{"formula": "CsRb2InI6", "sg": "R3", "case": "on the lattice of CsRb2YI6", "xc": "GW (G₀W₀@HSE06)", "theoretical electronic band gap [eV]": 4.15}
{"formula": "LaPd2Ga3", "sg": "P6/mmm, hexagonal", "case": "cell parameters taken from LaCu2Ga3", "xc": "DFT-r2SCAN", "ρab (phonon-limited, 300 K) [uOhm cm]": 18.91, "300 K lattice-scattering resistivity along c [uOhm cm]": 18.50, "λ": 0.584, "300 K electron mean free path [nm]": 6.562}
{"formula": "Mg8Cu2AlZn", "sg": "P422, tetragonal", "case": "-1% [001] uniaxial strain", "xc": "DFT-r2SCAN", "remark": "without LO-TO splitting", "highest Γ-point phonon frequency [cm⁻¹]": 309}
{"formula": "SrCaZr2O6", "sg": "Imm2, orthorhombic", "case": "cell parameters taken from SrCaTi2O6", "xc": "HSE03+SOC", "lowest ω_opt(Γ) (< 0 if imaginary) [cm⁻¹]": -90.94}
{"formula": "silver metaborate (AgBO2)", "sg": "C2/c, monoclinic", "xc": "DFT (LDA)", "remark": "doubtful: it includes the strain energy of another functional's geometry", "ΔE (vs. C2/m phase) [meV atom⁻¹]": -5.27}
{"formula": "MgPb5SSe5", "sg": "P2/m, monoclinic", "case": "under biaxial strain of +4.5% in the (001) plane", "xc": "DFT-r2SCAN", "E_strain [meV atom⁻¹]": 23.91, "average in-plane stress (σxx + σyy)/2 (tensile > 0) [GPa]": 2.934}
{"formula": "VGa", "sg": "P21/m", "xc": "optPBE-vdW", "electronic DOS in a window of about ±0.4 eV centered on the Fermi energy [states/eV per atom]": 0.648}
{"formula": "BaPt4In", "sg": "F-43m, cubic", "xc": "DFT-HSE06", "atomic volume [Å^3/atom]": 19.6}
{"formula": "KRbRuSe2Cl4", "sg": "I-4m2, tetragonal", "xc": "DFT (LDA)", "theoretical electronic band gap [eV]": 0.17}
{"formula": "CsCO3", "sg": "R-3c, rhombohedral", "xc": "DFT-r2SCAN", "lowest ω_opt(Γ) (< 0 if imaginary) [cm⁻¹]": -30.96}
{"formula": "Sr4Ag", "sg": "Pm-3m, cubic", "xc": "DFT-PBEsol", "electron-phonon resistivity at 300 K [uOhm cm]": 17.5}
{"formula": "Na4CuI5", "sg": "Immm, orthorhombic", "xc": "DFT-r2SCAN", "remark": "doubtful", "conduction-band effective mass [m0]": 0.35}
{"formula": "Y2BiO2", "sg": "I4/mmm, tetragonal", "case": "+3% [100] uniaxial strain", "xc": "DFT-PBEsol", "atomic volume [Å^3/atom]": 19.8}
{"formula": "InGaV2As4", "sg": "Amm2, orthorhombic", "xc": "DFT-r2SCAN", "net magnetization [Bohr magnetons per atom]": 0.50}
{"formula": "Zr2NbC", "sg": "P-6m2, hexagonal", "xc": "SevenNet-0 (machine-learned potential)", "atomic volume [Å^3/atom]": 17.7}
{"formula": "Ti3N2", "sg": "R-3m, rhombohedral", "case": "cell parameters taken from Hf3N2", "xc": "PET-OMat-S (machine-learned potential)", "remark": "without LO-TO splitting", "highest Γ-point phonon frequency [cm⁻¹]": 439}
{"formula": "SrAg2PbCl6", "sg": "R-3", "case": "-0.75% uniaxial strain along [1-100]", "xc": "DFT-r2SCAN", "E_strain [meV atom⁻¹]": 0.091, "uniaxial stress σ (positive in tension) [GPa]": -0.132}
{"formula": "AuGaSe2", "sg": "I-42d, tetragonal", "xc": "DFT-PBEsol", "lowest ω_opt(Γ) (< 0 if imaginary) [cm⁻¹]": -30.73}
{"formula": "YSeI", "sg": "Pmmn, orthorhombic", "case": "under biaxial strain of -2% in the (001) plane", "xc": "optB88-vdW", "theoretical electronic band gap [eV]": 2.01}
{"formula": "rutile NbO2", "sg": "P42/mnm", "case": "at 2.5 GPa", "observed": "NbO2 (I41/a) at ambient pressure: volume 11.72 Å³/atom (diffraction)", "xc": "rev-vdW-DF2", "atomic volume [Å^3/atom]": 11.9}
{"formula": "MgSnAsSb", "sg": "R3m, rhombohedral", "xc": "DFT-HSE06", "remark": "doubtful: it includes the strain energy of another functional's geometry", "E_form [eV atom⁻¹]": -0.31}
{"formula": "MnCo2In", "sg": "Fm-3m, cubic", "xc": "PET-OMat-S (machine-learned potential)", "atomic volume [Å^3/atom]": 13.3}
{"formula": "CuIn2AsSe2", "sg": "I-4m2", "case": "+3% biaxial strain in the (001) plane", "xc": "DFT-r2SCAN", "atomic volume [Å^3/atom]": 26.4}
{"formula": "NbTaV", "sg": "Imma, orthorhombic", "xc": "r2SCAN+rVV10", "electronic DOS in a window of about ±0.2 eV centered on the Fermi energy [states/eV per atom]": 1.237}
{"formula": "GeBi2Te4", "sg": "R-3m, rhombohedral", "observed": "highest zone-centre phonon 159.8 cm⁻¹ (single crystal, 4 K, Raman scattering)", "xc": "DFT (LDA)", "remark": "without LO-TO splitting", "highest Γ-point phonon frequency [cm⁻¹]": 153}
{"formula": "BaAg2Si2", "sg": "I4/mmm, tetragonal", "xc": "DFT-r2SCAN", "electronic DOS in a window of about ±0.2 eV centered on the Fermi energy [states/eV per atom]": 0.351}
{"formula": "Zr3Se2Te4", "sg": "P-3m1", "xc": "r2SCAN+D3(BJ)", "lowest ω_opt(Γ) (< 0 if imaginary) [cm⁻¹]": 20.81}
{"formula": "BaSrCu2As2", "sg": "P-3m1, trigonal", "xc": "MACE-MPA-0 (machine-learned potential)", "shear modulus (VRH average) [GPa]": 35.34, "aggregate Young's modulus Y (VRH) [GPa]": 85.86, "elastic tensor component C11 [GPa]": 110.9, "elastic tensor component C12 [GPa]": 27.46, "elastic tensor component C13 [GPa]": 26.27, "elastic tensor component C33 [GPa]": 76.38}
{"formula": "Pt2NiRu5", "sg": "I4/mmm, tetragonal", "xc": "PET-OMat-S (machine-learned potential)", "lowest ω_opt(Γ) (< 0 if imaginary) [cm⁻¹]": 103.2}
{"formula": "InGa2Al3As4BiSb", "sg": "Cm, monoclinic", "xc": "r2SCAN0", "atomic volume [Å^3/atom]": 25.7}
{"formula": "Rb3BrI2", "sg": "P-3m1, trigonal", "xc": "DFT-PBEsol", "lowest ω_opt(Γ) (< 0 if imaginary) [cm⁻¹]": 39.36, "mean high-frequency relative permittivity": 2.790, "n∞ (orientational average)": 1.670, "double refraction (ne − no)": -0.003}
{"formula": "Hf2Zr2Se7Te", "sg": "Pm, monoclinic", "xc": "r2SCAN+D3(BJ)", "atomic volume [Å^3/atom]": 26.2}